Within DFT-HSE06, Cd2 Ge1 Hf1 O6 [R3] (under 4 GPa) is found to have a theoretical smallest direct gap of 3.921 eV. Within DFT-PBE, 4H-SnS2 [P6_3mc] is found to have a theoretical smallest direct gap of 1.614 eV. As measured, SnS2 (CdI2 type (C6), P-3m1) has a smallest direct gap of 2.88 eV (direct transition, optical absorption). Al3 As2 Sb1 [P3m1] was studied in PBE0@PBE, where its theoretical smallest direct gap equals 1.721 eV. hexagonal LiI (-2.25% biaxial strain parallel to (0001)) was studied in GW (G₀W₀@PBE), where its theoretical smallest direct gap equals 6.370 eV. In the lab, LiI (P63mc) shows an optical gap of 6.12 eV (film, exciton spectrum). Within mBJ, As1 Ga1 P1 Tl1 [Pmm2] (+0.75% biaxial strain parallel to (001)) is found to have a theoretical smallest direct gap of 0.235 eV. Ge1 O3 Zn1 [C2/c] was studied in DFT-PBEsol, where its theoretical smallest direct gap equals 2.125 eV. Within B3LYP, orthorhombic Ag2SO4 [Fddd] is found to have a theoretical smallest direct gap of 3.506 eV. Within HSE06@PBE, MgCdGe2P4 [I-4] (+1.2% biaxial strain in the (001) plane) is found to have a theoretical smallest direct gap of 2.000 eV. Within DFT-HSE06, a nanosheet of Mo1 Te2 is found to have a theoretical smallest direct gap of 1.804 eV. Within GLLB-SC, Rb2 S1 [P6_3/mmc] (constrained to the K2S lattice) is found to have a theoretical smallest direct gap of 6.083 eV. Ag1 Bi1 Cl2 O1 [Cmcm] was studied in HSE06@PBE, where its theoretical smallest direct gap equals 2.644 eV. Within DFT-PBEsol, Cd5 Mg1 Se3 Te3 [P3m1] is found to have a theoretical smallest direct gap of 0.350 eV. Within GLLB-SC, As2 Ba1 Ca2 [P-3m1] is found to have a theoretical smallest direct gap of 3.029 eV. Al2 O6 Sc1 Y1 [P-3m1] was studied in DFT-r2SCAN, where its theoretical smallest direct gap equals 4.988 eV. ordered Ga0.5Al0.5As [Cm] was studied in TPSS, where its theoretical smallest direct gap equals 1.335 eV. Ta2O5 [Pmm2] (+3% biaxial strain in the (100) plane) was studied in HSE06@PBE, where its theoretical smallest direct gap equals 4.412 eV. Measurements on unstrained Ta2O5 (Amm2) find a band gap of 4.0 eV (powder, diffuse reflectance).